Simulation summary

crystal  symmetry  case  functional  remark  result  lab value
GaIn2Se3  -  sheet  DFT (PBE)  doubtful: it includes the strain energy of another functional's geometry  E_mix (reference: GaSe and InSe sheets of the same type) 5.116 meV per atom  -
FeMn  P4/mmm  (101) surface, 9.9-Å-thick slab  DFT (PBEsol)  doubtful  surface energy per unit area 3.06 J/m²  -
In5PAs3Sb  R3m  (11-20) surface, 8.7-Å-thick slab  DFT (PBEsol)  -  computed electronic band gap 0.86 eV  -
rock salt lanthanum arsenide  Fm-3m  (110) surface, 10.9-Å-thick slab  PBE+D3(BJ)  -  surface energy per unit area 1.43 J/m²  -
ordered Ge0.125Si0.875  R3m  neutral native Ge interstitial (Ge_i), 32 atoms per supercell  DFT (PBEsol)  -  computed highest occupied to lowest unoccupied eigenvalue gap 0.000 eV  -
Pd2PtTiSi4  Pm  -  DFT-LDA  -  unit cell dimension a 5.294 angstrom; length of lattice vector b 3.608 angstrom; unit-cell parameter c 6.389 angstrom  -
rock salt indium phosphide  Fm-3m  (110) surface, 3.9-Å-thick slab  DFT (PBEsol)  -  workfunction 4.68 eV  InP (F-43m): work function 4.65 eV ((110) face)
alpha-quartz germanium dioxide  -  (0001) surface, 19.0-Å-thick slab  PBE+rVV10L  -  electron affinity 4.98 eV  -
Al4ZnNi  I422  -  DFT (PBEsol)  -  unit cell dimension a 6.048 angstrom; unit-cell parameter c 4.786 angstrom; crystal density 4.401 g/cm3; mean nearest-neighbour distance 2.514 angstrom; average distance d_avg from Ni to the 10 nearest atoms 2.538 angstrom  -
NbTa2N3  Ima2  (010) surface, 8.9-Å-thick slab  DFT-LDA  -  mean nearest-neighbour distance 2.018 angstrom; slab thickness between the outermost nuclei 7.929 angstrom; shortest interatomic distance 1.958 angstrom  -
SnGeC2  -  neutral Ge vacancy in a sheet, 32-atom cell  DFT (PBEsol)  -  workfunction 4.64 eV  -
willemite-II silicon nitride  -  neutral interstitial H (H_i), 28 atoms per supercell  DFT (PBEsol)  -  maximum host-atom displacement Δr_max 0.090 angstrom  -
ZrSi2N4  P2_1/m  -  rev-vdW-DF2  -  computed electronic band gap 1.86 eV  -
NbTaAg2O6  R-3  (11-20) surface, 8.2-Å-thick slab  DFT (PBEsol)  -  mean nearest-neighbour distance 1.977 angstrom; slab thickness between the outermost nuclei 7.601 angstrom; shortest interatomic distance 1.808 angstrom  -
Ta3Nb3P4N2  C2  -  PET-OMAD-S (machine-learned potential)  -  bulk modulus K 221 GPa  -
ZnCdSSe  Pmc2_1  (010) surface, 14.1-Å-thick slab  r2SCAN meta-GGA  -  mean nearest-neighbour distance 2.418 angstrom; slab thickness between the outermost nuclei 12.08 angstrom; shortest interatomic distance 2.341 angstrom  -
BiBr3 (bismuth bromide)  C2/m  sheet, 2 layers thick  PBEsol+D3(BJ)  -  ionization energy 7.07 eV  -
LiZnPS4 (lithium zinc thiophosphate)  I-4  (100) surface, 14.3-Å-thick slab  DFT (PBEsol)  -  mean nearest-neighbour distance 2.128 angstrom; slab thickness between the outermost nuclei 14.10 angstrom; shortest interatomic distance 1.972 angstrom  -
ordered Si0.5Ge0.5  Cm  neutral Ge vacancy (V_Ge) (site 1 of 6), 36 atoms per supercell  WC  -  computed highest occupied to lowest unoccupied eigenvalue gap 0.000 eV  -
Y4Ge3  I-43d  -  optB86b-vdW  -  density of states N(E) averaged over approximately E_F ± 0.4 eV 0.444 states/eV per atom  -
Pt3NiGeSi3  Pm  -  DFT (PBE)  -  volume per atom 15.0 Å³ per atom  -
LaYO3 (lanthanum yttrium oxide)  P-3m1  (11-20) surface, 3.8-Å-thick slab  r2SCAN+D3(BJ)-ATM  -  surface energy per unit area 1.21 J/m²  -
TiSi3O8  Immm  N substituting for O (N_O) (site 2 of 3), 1 in every 24 substituted  DFT (PBEsol)  -  ΔE_sub 4.83 eV  -
NiPtRu2  P4mm  (110) surface, 3.8-Å-thick slab  DFT (PBE)  -  density of states N(E) averaged over approximately E_F ± 0.2 eV 1.566 states/eV per atom  -